Calculated properties

Phosphorus replacing oxygen in cubic BaZrO3 (dopant: P, 8.33%) was studied in DFT (PBEsol), where its theoretical largest Eg near the Fermi energy equals 2.020 eV and its theoretical gap between the highest occupied and lowest unoccupied levels equals 0.000 eV. Experimentally, BaZrO3 (Pm-3m) has an optical gap of 4.76 eV (assuming an indirect gap, at an unstated temperature, from a Tauc plot of transmission, on a single crystal). Iodine replacing polonium in K3 Po2 Se2 Ta1 (space group Fmm2) (substituted fraction x = 1/8) was studied in hybrid DFT (HSE06), where its theoretical largest Eg near the Fermi energy equals 1.080 eV, its theoretical gap between the highest occupied and lowest unoccupied levels equals 1.024 eV, its net magnetic moment of the simulation cell (spin only) equals 1 μ_B and its largest atomic spin magnetic moment equals 0.569 μ_B.